## δ-Pd2Al3
PET-OMat-S (machine-learned potential) results
lowest q = 0 optical phonon frequency ν_opt (minus sign if imaginary): 136.9 1/cm

## Al5C3N (space group P6_3mc), +2% (0001) biaxial strain
DFT (r2SCAN) results
V/N: 11.7 Å^3/atom
experiment: unstrained Al5C3N (P63mc): volume 11.22 Å³/atom (diffraction)

## Tl3TaTe4 (space group I-43m)
DFT-PBEsol results
Voigt-Reuss-Hill Poisson ratio ν_VRH: 0.376
longitudinal sound speed in the polycrystalline material: 1.931 km s⁻¹
isotropic aggregate V_S: 0.860 km s⁻¹
Debye temperature derived from elastic moduli: 88.97 K

## Sn3Se4 (space group C2/m)
PET-OMAD-S (machine-learned potential) results
remark: without LO-TO splitting
highest phonon wavenumber at q = 0 (without LO–TO splitting): 189 1/cm

## HfScB4 (space group P6/mmm)
DFT-PBEsol results
elastic stiffness coefficient c33: 413.3 GPa
elastic stiffness coefficient c44: 232.5 GPa
free-carrier plasma energy averaged over all directions: 5.450 eV
ab-plane unscreened plasma frequency: 5.490 eV
c-axis unscreened plasma energy: 5.370 eV
directionally averaged resistivity–mean free path product: 11.87 10⁻¹⁶ Ω m²

## ordered In1.5Ga0.5O3 (space group R3)
PBE0 results
calculated direct gap E_g,dir: 3.843 eV

## Zr3Ti3Ge2Si (space group P-62m)
PBEsol+DMFT results
largest persistent d-electron local moment in the paramagnet: 0.139 μB
largest instantaneous d-shell magnetic moment: 1.633 μB
quasiparticle mass enhancement factor m*/m_b: 1.110

## Ir2RhAg (space group Pmm2)
hybrid DFT (HSE06) results
remark: doubtful: it includes the strain energy of another functional's geometry
E_f: 0.29 eV atom⁻¹